DFT results

According to vdW-DF-cx, InTe-II has a formation energy of -0.29 eV per atom. When InTe (I4/mcm) is measured, the formation enthalpy is -17.2 kcal/mol, or -0.373 eV/atom (298 K).

According to BEEF-vdW, In(OH)₃ (space group R3̄, #148) has a formation energy of -1.20 eV per atom. In experiments on In(OH)3 (cubic, Im-3), the formation enthalpy is -916 kJ/mol.

At the PBEsol level, CeSn₃ (space group Pm3̄m, #221) shows a formation energy of -0.58 eV per atom. Experiment gives it a formation enthalpy of -0.5321 eV/atom (AuCu3 type, 298 K, DTA).

At the optB88-vdW level, CdTe shows a formation energy of -0.41 eV per atom. In the lab, it shows a formation enthalpy of -100 kJ/mol (zincblende).

At the r2SCAN+D3 level, chalcocyanite (CuSO₄) shows a formation energy of -1.23 eV per atom. When it is measured, the formation enthalpy is -184.36 kcal/mol, or -1.3324 eV/atom (chalcocyanite).

According to RPA, B2 TiRu (space group Pm-3m) (on the r2SCAN structure) (remark: from hcp Ti) has a formation energy of -0.78 eV per atom. In experiments on TiRu (Pm-3m), the formation enthalpy is -154 kJ/mol, or -0.798 eV per atom (by calorimetry).

According to PBE, full-Heusler Ru₂VSi has a formation energy of -0.55 eV per atom.

At the optB88-vdW level, alpha-Cd3P2 (space group P42/nmc) shows a formation energy of -0.06 eV per atom. When it is measured, the formation enthalpy is -100.9 kJ/mol (298 K).

According to r2SCANh, LaCuOSe (space group P4/nmm, #129) has a formation energy of -2.29 eV per atom.

At the PBE0 level, Ni₂ZrSn (space group Fm3̄m, #225) shows a formation energy of -0.60 eV per atom.

According to HSEsol, (NH₄)₆Sb₄(SO₄)₃F₁₂ (space group P3, #143) has a formation energy of -1.34 eV per atom.

According to rev-vdW-DF2, Tl₃VS₄ (space group I4̄3m, #217) has a formation energy of -0.65 eV per atom.